First-principles data

compound	symmetry	method	result	experimental value
GeSi2O6	C2	AFQMC on the volume (with the RPA's size correction and r2SCAN's curve)	equilibrium volume V0 from auxiliary-field QMC 12.80 Å3/atom; B_AFQMC 41.1 GPa	-
RbSbO₂	C2/c, no. 15	AFQMC on the volume (with the RPA's size correction)	equilibrium volume V0 from auxiliary-field QMC 20.44 Å3/atom; ΔV/V (AFQMC − DFT) -3.1 %	-
CaGe₄O₉	C2, no. 5	AFQMC on the volume (with the RPA's size correction)	equilibrium volume V0 from auxiliary-field QMC 13.86 Å3/atom; ΔV/V (AFQMC − DFT) 0.1 %; B_AFQMC 104.9 GPa	-
Al₂Se₂S	Cc, no. 9	AFQMC on the volume (with the RPA's size correction)	equilibrium volume V0 from auxiliary-field QMC 23.74 Å3/atom; ΔV/V (AFQMC − DFT) -2.7 %; B_AFQMC 35.8 GPa	-
AgBr₂Cl	Cm, no. 8	AFQMC on the volume (with the RPA's size correction)	equilibrium volume V0 from auxiliary-field QMC 27.34 Å3/atom; ΔV/V (AFQMC − DFT) -1.7 %	-
ZrSnO₄	P2/c, no. 13	AFQMC on the volume (with the RPA's size correction and r2SCAN's curve)	equilibrium volume V0 from auxiliary-field QMC 11.99 Å3/atom; B_AFQMC 162.5 GPa	-
Ag2HgSiSe4	I-42m	AFQMC on the volume (with the RPA's size correction)	equilibrium volume V0 from auxiliary-field QMC 25.23 Å3/atom; ΔV/V (AFQMC − DFT) -2.5 %; B_AFQMC 62 GPa	-
Sr₂OTe	P4/nmm, no. 129	AFQMC on the volume (with the RPA's size correction and r2SCAN's curve)	equilibrium volume V0 from auxiliary-field QMC 26.99 Å3/atom; B_AFQMC 49 GPa	-
AgAsO₂	P2₁, no. 4	AFQMC on the volume (with the RPA's size correction and r2SCAN's curve)	equilibrium volume V0 from auxiliary-field QMC 14.83 Å3/atom; B_AFQMC 42.7 GPa	-
alpha-cristobalite gallium orthophosphate	-	AFQMC on the volume (with the RPA's size correction)	equilibrium volume V0 from auxiliary-field QMC 13.68 Å3/atom; ΔV/V (AFQMC − DFT) -2.0 %	volume 13.89 Å³/atom (diffraction)
chalcopyrite MgSnP₂	-	AFQMC on the volume (with the RPA's size correction)	equilibrium volume V0 from auxiliary-field QMC 24.63 Å3/atom; ΔV/V (AFQMC − DFT) -1.6 %; B_AFQMC 65 GPa	-
ilmenite-type MgGeO3	R-3	AFQMC on the volume (with the RPA's size correction)	equilibrium volume V0 from auxiliary-field QMC 9.72 Å3/atom; ΔV/V (AFQMC − DFT) 0.2 %; B_AFQMC 186 GPa	volume 9.67 Å³/atom (diffraction), bulk modulus 195 GPa (ilmenite)